compound & symmetry & functional & remark & result & measured \\
\hline
La$_{2}$YPd$_{4}$Ge$_{3}$ & P$\bar{4}$m2, #115 & r²SCAN & - & width of hyperbolic range 0.00 eV; mean interband ε2 from 800 to 2500 nm 26 & - \\
FePdPt$_{4}$ & P4/mmm, #123 & r²SCAN & - & shear modulus 73.9 GPa; Young's modulus 201 GPa; Poisson ratio 0.36; density 17.7 g/cm³; hydrostatic bulk modulus 235 GPa; universal anisotropy index 0.93 & - \\
K2AgAs & Cmcm & r2SCAN+rVV10 & - & volume 29.0 Å³ per atom & K2AgAs (C2221): volume 29.86 Å³/atom (diffraction) \\
Cu$_{2}$TiF$_{8}$ & C2/m, #12 & r2SCAN+U+rVV10 & - & nearest neighbours (Cu–F) 1.85 Å; nearest neighbours (Ti–F) 1.88 Å & - \\
Ca2Zn2In & C2/m & r²SCAN & - & width of hyperbolic range 0.00 eV; mean interband ε2 from 800 to 2500 nm 39 & - \\
Ca$_{3}$AgGa$_{3}$Ge$_{2}$ & P$\bar{6}$2m, #189 & r²SCAN & - & mean interband ε2 from 800 to 2500 nm 25 & - \\
Na$_{5}$Tm$_{4}$Si$_{4}$O$_{16}$F & I$\bar{4}$, #82 & r²SCAN & - & elastic constant (C16) -9.4 GPa & - \\
Mg$_{2}$Ru$_{5}$AlP$_{2}$ & P4/mbm, #127 & r²SCAN & - & elastic constant (C11) 283 GPa; elastic constant (C12) 128 GPa; elastic constant (C13) 127 GPa; elastic constant (C33) 364 GPa; elastic constant (C44) 102 GPa; elastic constant (C66) 95.4 GPa & - \\
Fe5Ge2 & P63cm & r²SCAN & - & mean Bader basin volume (Fe) 11.5 Å³; mean Bader basin volume (Ge) 15.7 Å³ & - \\
Nb$_{6}$Ni$_{16}$Si$_{7}$ & Fm$\bar{3}$m, #225 & r²SCAN & metallic, and in good metals electrons carry most of the heat & bulk over shear modulus 1.95; longitudinal sound speed 7.03 km/s; transverse sound speed 3.88 km/s; mean sound speed 4.32 km/s; Debye temperature 562 K; minimum lattice thermal conductivity 1.6 W/(m K) & - \\
ordered Ta$_{0.5}$Nb$_{0.5}$Pt & Cmmm, #65 & r²SCAN & - & nearest neighbours (Nb–Nb) 2.80 Å; nearest neighbours (Pt–Pt) 2.80 Å; nearest neighbours (Ta–Ta) 2.80 Å & - \\
TlMo(AsO$_{4}$)$_{2}$ & P$\bar{1}$, #2 & r2SCAN+U & - & net magnetic moment 0.08 μB per atom & - \\
Ce$_{2}$MgN$_{2}$Se$_{2}$ & C2/m, #12 & r²SCAN & - & electron density of states mass 18 m_e; effective density of conduction states at 300 K 2e+21 per cm³; distance to the next conduction band 0.00 eV; hole mass 0.69 m_e; hole density of states mass 0.87 m_e; effective density of valence states at 300 K 2e+19 per cm³ & - \\
AcZrSbO6 & P-31c & r²SCAN & - & mean Bader basin volume (Ac) 23.0 Å³; mean Bader basin volume (Zr) 10.2 Å³; mean Bader basin volume (Sb) 8.9 Å³; mean Bader basin volume (O) 15.8 Å³ & - \\
ZrIr$_{4}$Zn$_{2}$Ga & P4/mmm, #123 & r²SCAN & - & reflectance (450 nm) 53 %; reflectance (550 nm) 49 %; reflectance (633 nm) 45 %; reflectance (650 nm) 45 % & - \\
Tl$_{2}$BiSbSe$_{4}$ & Imma, #74 & r2SCAN+rVV10 & - & states at the Fermi level per eV per atom of its element (Tl 6s) 0.002; states at the Fermi level per eV per atom of its element (Tl 6p) 0.003; states at the Fermi level per eV per atom of its element (Bi 6s) 0.00; states at the Fermi level per eV per atom of its element (Bi 6p) 0.005; states at the Fermi level per eV per atom of its element (Sb 5s) 0.003; states at the Fermi level per eV per atom of its element (Sb 5p) 0.008 & - \\
Sc$_{4}$Pt$_{3}$ & R$\bar{3}$m, #166 & r²SCAN & - & interband ε2 (0.5 eV) 54; interband ε2 (0.75 eV) 36; interband ε2 (1 eV) 42; interband ε2 (1.25 eV) 37; interband ε2 (1.5 eV) 22; interband ε2 (2 eV) 12 & - \\
Ba3BP3O12 & Ibca & r2SCAN shifted to the HSE06 gap & - & refractive index at 589 nm (along a) 1.65; refractive index at 589 nm (along b) 1.66; refractive index at 589 nm (along c) 1.63 & - \\
C$_{6}$H$_{24}$F$_{6}$N$_{2}$O$_{2}$Sn & C2/m, #12 & r2SCAN+rVV10 & - & energy above hull 72 meV/atom; cohesive energy 3.90 eV/atom; density 1.81 g/cm³; formation energy with spin-orbit coupling -0.819 eV/atom & - \\
Hf$_{3}$Zr$_{2}$In & Cmmm, #65 & r²SCAN & - & states at Fermi level with spin-orbit coupling 1.07 per eV per atom & - \\
Y$_{2}$ScN$_{3}$ & Immm, #71 & r²SCAN & - & electron density of states mass 0.65 m_e; effective density of conduction states at 300 K 1.3e+19 per cm³; distance to the next conduction band 1.91 eV; hole mass 0.51 m_e; hole density of states mass 0.96 m_e; effective density of valence states at 300 K 2.4e+19 per cm³ & - \\
Ti$_{2}$RuIn & P4/mmm, #123 & r²SCAN & - & mean Bader charge (Ti) 1.21 e; mean Bader charge (Ru) -1.63 e; mean Bader charge (In) -0.78 e & - \\
Pd$_{3}$AuAl$_{4}$ & R3, #146 & r²SCAN & - & nearest neighbours (Pd–Al) 2.57 Å; nearest neighbours (Au–Al) 2.63 Å & - \\
ZrAuIn$_{2}$ & P4/mmm, #123 & r²SCAN & - & mean Bader charge (Zr) 1.36 e; mean Bader charge (Au) -1.18 e; mean Bader charge (In) -0.09 e & - \\
Hg$_{3}$TeO$_{6}$ & Ia$\bar{3}$, #206 & r²SCAN & - & distance to the next valence band 0.00 eV & - \\
Ba2PdPt3As4 & P-4m2 & r²SCAN & - & density 9.99 g/cm³ & - \\
PaZrSe$_{4}$ & C2/m, #12 & r2SCAN+rVV10 & - & net magnetic moment 0.16 μB per atom & - \\
La2PdGa3Al4 & P-4m2 & r²SCAN & - & states at the Fermi level 0.34 per eV per atom & - \\
HfFeSi$_{2}$ & Immm, #71 & r²SCAN & - & log moment slope with log volume 4.81; hydrostatic bulk modulus 145 GPa & - \\
Pu$_{2}$O$_{2}$BrCl & P4mm, #99 & HSE06 & - & calculated band gap 2.62 eV & - \\
CsCdHfF$_{7}$ & Cmcm, #63 & r²SCAN & - & calculated band gap 5.99 eV & - \\
Nb$_{6}$MoRu$_{3}$ & P2$_{1}$/m, #11 & r²SCAN & - & electrons per atom (filled shells, Nb 4d) 4.1; band centre from the Fermi level (filled shells, Nb 4d) -2.68 eV; electrons per atom (filled shells, Mo 4d) 5.3; band centre from the Fermi level (filled shells, Mo 4d) -2.39 eV; electrons per atom (filled shells, Ru 4d) 7.2; band centre from the Fermi level (filled shells, Ru 4d) -3.17 eV & - \\